compound & space group & system & experiment & theory & remark & result \\
\hline
Mn$_{3}$Sn intermetallic & P6$_{3}$/mmc, No. 194 & (0001)-oriented surface, 4.2 Å slab & - & PBEsol & - & surface energy 1.83 J/m² \\
hafnium tungsten oxide (HfWO$_{4}$) & Cmmm, No. 65 & (100)-oriented surface, 10.2 Å slab & - & PBE & - & surface energy 0.97 J/m² \\
InGa2N3 & P3m1 & neutral In vacancy (site 2 of 2), 36-atom cell & - & PBEsol & doubtful: the moment doesn't fit the electron count, so bands are partly filled on this k-mesh & computed gap between filled and empty levels 0.000 eV \\
Sn$_{2}$Pt$_{2}$S$_{4}$TeSe$_{3}$ & - & free-standing 2D crystal & - & HSEsol & - & computed band gap 1.06 eV \\
BiSbTe3 & - & neutral Te vacancy (next to 2 Bi and 1 Sb) in a sheet, 20-atom cell & - & HSE06@PBE & doubtful & electron affinity 4.23 eV \\
bismuth orthotantalate & Pmn2$_{1}$, No. 31 & - & BiTaO4 (Pnna): volume 13.72 Å³/atom (diffraction) & SevenNet-0 (machine-learned potential) & - & volume 14.7 Å³ per atom \\
D019 yttrium trialuminide & - & - & - & PET-MAD-S 1.6 (machine-learned potential) & - & volume 19.6 Å³ per atom \\
WMoGe2 & - & (10-10) film, about 8 Å thick & - & PBE & - & density of states within about 0.2 eV of the Fermi level 0.714 states/eV per atom \\